{"formula": "HfGe", "sg": "Pnma, No. 62", "xc": "OFR2", "formation energy from the elements [eV atom⁻¹]": -0.67}
{"formula": "Ga2AlP2Bi", "sg": "Imm2, No. 44", "xc": "PBEsol+D3(BJ)", "remark": "doubtful: it includes the strain energy of another functional's geometry", "formation energy from the elements [eV atom⁻¹]": -0.15}
{"formula": "HfIn2Al", "sg": "I-4m2, No. 119", "xc": "r²SCAN+SOC", "formation energy from the elements [eV atom⁻¹]": -0.20}
{"formula": "NbZr5C6", "sg": "P-3m1, No. 164", "xc": "PBEsol", "formation energy from the elements [eV atom⁻¹]": -0.89}
{"formula": "In6Al2N5As3", "sg": "Cm, No. 8", "xc": "PET-OMat-S (machine-learned potential)", "formation energy from the elements [eV atom⁻¹]": -0.12}
{"formula": "PdIn", "sg": "P6_3/mmc, No. 194", "observed": "PdIn (Pm-3m): formation enthalpy = -122.8 kJ/mol (powder, 320 K, liquid-tin solution calorimetry)", "xc": "RPA@r²SCAN", "formation energy from the elements [eV atom⁻¹]": -0.49}
{"formula": "VGaCo2", "sg": "P4/mmm, No. 123", "observed": "VGaCo2 (Fm-3m): formation enthalpy = -113 kJ/mol (at 298 K, by direct synthesis calorimetry)", "xc": "LDA", "remark": "doubtful", "formation energy from the elements [eV atom⁻¹]": -0.25}
{"formula": "K2VMnF6", "sg": "Fm-3m", "xc": "LDA", "remark": "doubtful: it includes the strain energy of another functional's geometry", "formation energy from the elements [eV atom⁻¹]": -2.76}
{"formula": "LiLa2AuO2Te2", "sg": "P-4m2, No. 115", "xc": "MS-B86bl", "formation energy from the elements [eV atom⁻¹]": -2.08}
{"formula": "HgInGaTe4", "sg": "I-4, No. 82", "xc": "LDA", "remark": "doubtful: it includes the strain energy of another functional's geometry", "formation energy from the elements [eV atom⁻¹]": -0.27}
{"formula": "BaLuO2Cl", "sg": "P4mm", "xc": "BLYP", "formation energy from the elements [eV atom⁻¹]": -3.29}
{"formula": "K2OsO2Br2Cl2", "sg": "Fmmm, No. 69", "xc": "PBEsol", "formation energy from the elements [eV atom⁻¹]": -1.25}
{"formula": "dimolybdenum nitride", "sg": "Pmmn, No. 59", "observed": "Mo2N (phase not stated): formation enthalpy = -19.5 kcal/mol (298.15 K, combustion calorimetry)", "xc": "HSE06", "formation energy from the elements [eV atom⁻¹]": -0.28}
{"formula": "InGaS2Se", "sg": "Cmc2_1, No. 36", "xc": "rVV10", "formation energy from the elements [eV atom⁻¹]": -0.66}
{"formula": "InGa3N3Sb", "sg": "P3m1", "xc": "r2SCAN", "formation energy from the elements [eV atom⁻¹]": -0.14}
{"formula": "Ca2LaO2", "sg": "R-3m, No. 166", "xc": "SevenNet-0 (machine-learned potential)", "remark": "doubtful: it includes the strain energy of another functional's geometry", "formation energy from the elements [eV atom⁻¹]": -2.24}
{"formula": "Mg3PbSe4", "sg": "I-42m, No. 121", "xc": "r²SCAN+D3(BJ)", "formation energy from the elements [eV atom⁻¹]": -1.16}
{"formula": "NaRh3B", "sg": "P6/mmm, No. 191", "xc": "PET-OMAD-S (machine-learned potential)", "formation energy from the elements [eV atom⁻¹]": -0.06}
{"formula": "Na2SnGeBr6", "sg": "R3, No. 146", "xc": "LDA", "formation energy from the elements [eV atom⁻¹]": -1.27}
{"formula": "Ba2AlGa3Te8", "sg": "P-42m, No. 111", "xc": "N12", "formation energy from the elements [eV atom⁻¹]": -0.77}
{"formula": "RuRh2Zn", "sg": "I-4m2, No. 119", "xc": "PBEsol", "formation energy from the elements [eV atom⁻¹]": -0.03}
{"formula": "VIr", "sg": "Pm-3m, No. 221", "xc": "LAK", "formation energy from the elements [eV atom⁻¹]": -0.50}
{"formula": "Ti2VGeSi5", "sg": "C2", "xc": "r²SCAN+SOC", "formation energy from the elements [eV atom⁻¹]": -0.45}
{"formula": "V5WC3", "sg": "P3m1, No. 156", "xc": "HSE06", "formation energy from the elements [eV atom⁻¹]": -0.55}